DFT results

ordered Ga0.4Al0.6P (Imm2, no. 44) was studied in PBEsol, where its calculated lowest direct bandgap equals 1.554 eV.

B2SbAs (P-4m2, no. 115) was studied in HSE06@PBE, where its calculated lowest direct bandgap equals 1.442 eV.

When unstrained AgCl (Fm-3m) is measured, the smallest direct gap is 5.15 eV (single crystal, direct transition at zone centre). rock-salt AgCl (Fm-3m) (on the lattice of AgBr) was studied in PBEsol, where its calculated lowest direct bandgap equals 2.625 eV.

Within LDA (VWN), SnGeO2 (P4/nmm) (+1.5% biaxial strain in the (001) plane) is found to have a calculated lowest direct bandgap of 1.849 eV.

Within LDA, ordered HgBr0.5I0.5 (I4mm, no. 107) ((110) plane strained biaxially by +3%) is found to have a calculated lowest direct bandgap of 2.027 eV.

Within PBE0@PBE, In2Si2O7 (C2/m) is found to have a calculated lowest direct bandgap of 5.210 eV.

MgAl2O4 (Fd-3m, no. 227) (constrained to the MgGa2O4 lattice) was studied in B3LYP, where its calculated lowest direct bandgap equals 6.659 eV.

GeSiO4 (Cmmm) was studied in GW (G₀W₀@PBE), where its calculated lowest direct bandgap equals 5.182 eV.

In the lab, unstrained MgO (NaCl type, Fm-3m) shows a band gap of 8.0 eV. MgO (Fm-3m) (+1.2% biaxial strain in the (111) plane) was studied in HSE06@PBE, where its calculated lowest direct bandgap equals 5.966 eV.

Within GW (G₀W₀@PBE), tetragonal BaO2 (I4/mmm) (+2% biaxial strain in the (110) plane) is found to have a calculated lowest direct bandgap of 4.049 eV.

Experiment gives SrSe (Fm-3m) a smallest direct gap of 4.47 eV (NaCl structure, 2 K, at X). rock-salt SrSe was studied in PBE+D3, where its calculated lowest direct bandgap equals 3.013 eV.

LuTaO4 (I-4m2, no. 119) was studied in HSE06@PBE, where its calculated lowest direct bandgap equals 5.018 eV.

As measured, unstrained TiO2 (anatase, I41/amd) has a smallest direct gap of 3.5 eV. TiO2 (P42/nmc, no. 137) (constrained to the ZrO2 lattice) was studied in r2SCAN0, where its calculated lowest direct bandgap equals 4.551 eV.

Within HSE06@PBE, TaSbO5 (P2/m, no. 10) ((001) plane strained biaxially by +2.4%) is found to have a calculated lowest direct bandgap of 2.301 eV.

In experiments on unstrained ScCuO2 (3-layer polytype, R-3m), the optical gap is 3.88 eV (powder, UV-vis absorption spectra). 2H-ScCuO2 (P63/mmc, no. 194) ((10-10) plane strained biaxially by -2.4%) was studied in B3LYP, where its calculated lowest direct bandgap equals 4.128 eV.

In the lab, unstrained ZnO (P63mc) shows a band gap of 3.4 eV (0 K). wurtzite ZnO (P63mc) (+0.75% uniaxial strain along [11-20]) was studied in LDA (VWN), where its calculated lowest direct bandgap equals 0.744 eV.

Within HSEsol, Ti2N2O (Cc) is found to have a calculated lowest direct bandgap of 2.526 eV.

ordered W0.75Mo0.25O3 (P4, no. 75) was studied in PBE0@PBE, where its calculated lowest direct bandgap equals 3.026 eV.

CaMgAsI (Pmm2) was studied in PBE+SOC, where its calculated lowest direct bandgap equals 1.375 eV.

Within r²SCAN, YScAl2O6 (P-3m1, no. 164) (constrained to the YLuAl2O6 lattice) is found to have a calculated lowest direct bandgap of 4.682 eV.

Within r²SCAN, HfZr3Se8 (Pm) is found to have a calculated lowest direct bandgap of 0.890 eV.

K4AgAuSbP (Cm, no. 8) was studied in HSE06@PBE, where its calculated lowest direct bandgap equals 1.750 eV.

ordered Cs0.5K0.5Cl0.5I0.5 (R3m, no. 160) (applied [1-100]–[0001] shear of +3.38%) was studied in HSE06@PBE, where its calculated lowest direct bandgap equals 4.700 eV.

K2RbBiCl6 (Fm-3m, no. 225) was studied in LDA, where its calculated lowest direct bandgap equals 3.778 eV.

ordered Cd0.75Mg0.25Se0.75Te0.25 (P3m1, no. 156) was studied in GLLB-SC, where its calculated lowest direct bandgap equals 1.597 eV.

YSc2N3 (P-3m1) was studied in PBE0 (remark: doubtful: the step to a band edge, which was taken from another method's bands, may not hold here), where its calculated lowest direct bandgap equals 2.504 eV.

Within r²SCAN, Zr2Sn3O10 (Cmmm, no. 65) is found to have a calculated lowest direct bandgap of 3.105 eV.

Experimentally, unstrained Sr2YTaO6 (P21/c) has an optical gap of 4.7 eV (at room temperature, from the onset of optical absorption). Sr2YTaO6 (Amm2) (on the lattice of Sr2ScTaO6) was studied in PBE, where its calculated lowest direct bandgap equals 0.473 eV.

Within HSE06@PBE, cubic CsPbCl3 (Pm-3m) is found to have a calculated lowest direct bandgap of 2.919 eV.

Within PBEsol, alpha-Zr2N2S ((11-20) plane strained biaxially by -2.4%) is found to have a calculated lowest direct bandgap of 1.453 eV.

When AlN (F-43m) is measured, the smallest direct gap is 5.93 eV (film, spectroscopic ellipsometry). Within GLLB-SC, AlN (P63/mmc, no. 194) is found to have a calculated lowest direct bandgap of 4.648 eV.

Within HSE06, PbWO5 (Amm2, no. 38) is found to have a calculated lowest direct bandgap of 2.517 eV.